Q: What does vdW-DF-cx give for C6 Ge1 Si3 (R3m) (at 2 GPa) (remark: doubtful)?
A: The density of electronic states g(E) within roughly 0.2 eV on either side of the Fermi level is 0.175 states/eV per atom.

Q: What does SevenNet-0 (machine-learned potential) give for Cs1 Li1 O6 Ta2 (P4/mmm)?
A: The E_form is -2.49 eV per atom.

Q: What does r²SCAN give for Al1 As2 Ga3 Sb2 (Pmm2) (+3% biaxial strain in the (100) plane, other dimensions held)?
A: The average nearest-neighbor distance ⟨dNN⟩ is 2.586 angstrom, the minimum first-shell distance around Al is 2.523 angstrom and the maximum distance from Al to its first-shell neighbors is 2.696 angstrom.

Task: estimate the revPBE result for Au1 In1 Ni1 (P3m1).
Answer: mean atomic volume 17.5 Å³/atom

Task: estimate the PBE result for Ag3 Br1 Cl2 (I4/mmm).
Answer: hole eff. mass (directional harmonic avg.) 0.589 mₑ, Hill-averaged shear modulus GH 6.61 GPa, Hill-averaged Young's modulus 18.80 GPa, elastic constant C11 48.54 GPa and elastic constant C12 41.85 GPa

Task: estimate the PBEsol result for enargite-type Cu3PS4.
Answer: mean atomic volume 16.9 Å³/atom
Experimentally, it has a volume of 17.52 Å³/atom (diffraction).

Q: What does PBEsol give for 21R-SiC (+6.75% shear strain between [0001] and [1-100]) (remark: doubtful)?
A: The effective mass of electrons is 0.44 mₑ.
Experimentally, unstrained SiC (phase not stated) has an electron mass of 0.6 m_e (mean value).

Task: estimate the LDA result for Mg1 Zn1 (P-6m2) (-0.75% biaxial strain in the (0001) plane).
Answer: cell length a 2.975 angstrom, unit-cell parameter c 4.394 angstrom, ρ 4.421 g/cm3, average nearest-neighbor distance ⟨dNN⟩ 2.789 angstrom, minimum first-shell distance around Zn 2.789 angstrom and maximum distance from Zn to its first-shell neighbors 2.975 angstrom

Task: estimate the MACE-MPA-0 (machine-learned potential) result for SrLaAlO4 (I4mm).
Answer: E_form -3.31 eV per atom

Q: What does PBEsol give for Cd1 Mn2 Te4 Zn1 (Cm) (+2% biaxial strain in the (001) plane, other dimensions held)?
A: The largest local magnetic moment (spin contribution) is 4.307 Bohr magnetons, the strain energy Es is 6.440 meV per atom and the average in-plane stress (tensile positive) is 1.769 GPa.

Task: estimate the PBEsol result for Fe1 Mn1 O8 Ti4 (F-43m).
Answer: mean atomic volume 10.7 Å³/atom

Q: What does optB86b-vdW give for C1 Ge1 (P63/mmc)?
A: The hole eff. mass (directional harmonic avg.) is 0.519 mₑ.

Q: What does PBE give for RhNiAl2 (P4/mmm) (-3.6% biaxial strain in the (001) plane)?
A: The lowest q = 0 optical phonon frequency ν_opt (minus sign if imaginary) is 149.2 cm-1.

Q: What does MS2 give for As1 Bi1 O4 Y4 (C2/m)?
A: The density of electronic states g(E) within roughly 0.2 eV on either side of the Fermi level is 0.132 states/eV per atom.

Q: What does PBE give for La1 O6 Ta1 Ti1 (P312) (remark: without LO-TO splitting)?
A: The highest Γ-point phonon frequency is 728 cm-1.

Task: estimate the PBEsol result for O3 Y2 (P-421c) (+2.4% biaxial strain in the (110) plane).
Answer: strain energy Es 7.326 meV per atom and average in-plane stress (tensile positive) 2.970 GPa

Task: estimate the r²SCAN result for Ca1 Hf1 O6 Sr1 Ti1 (Pmm2).
Answer: calculated lowest direct band-gap energy E_dir 3.460 eV

Task: estimate the LDA result for Mg1 Se2 Zn1 (R3m) (+0.75% biaxial strain in the (0001) plane) (remark: without LO-TO splitting).
Answer: highest Γ-point phonon frequency 300 cm-1

Task: estimate the WC result for cubic CsPbF3 (+2% biaxial strain in the (001) plane, other dimensions held).
Answer: lowest q = 0 optical phonon frequency ν_opt (minus sign if imaginary) -52.19 cm-1

Q: What does PBEsol give for Au1 O6 Sc1 Ti2 (Pmm2)?
A: The hole eff. mass (directional harmonic avg.) is 1.415 mₑ.

Q: What does LDA give for anatase TiO2 (I41/amd) (+2% uniaxial strain along [001], other dimensions held)?
A: The strain energy Es is 2.391 meV per atom and the σ_uniaxial (tensile > 0) is 3.946 GPa.

Task: estimate the PBEsol result for C2 Ge1 Sn3 (I-4m2) (-0.75% uniaxial strain along [110]).
Answer: mean atomic volume 19.7 Å³/atom

Q: What does MACE-MPA-0 (machine-learned potential) give for Ba2ZrSnO6 (P4/mmm) (+1.2% biaxial strain in the (001) plane)?
A: The mean atomic volume is 15.3 Å³/atom.

Q: What does MACE-MPA-0+D3(BJ) (machine-learned potential) give for Co4GeSi3 (R3) (-1% uniaxial strain along [11-20])?
A: The mean atomic volume is 10.8 Å³/atom.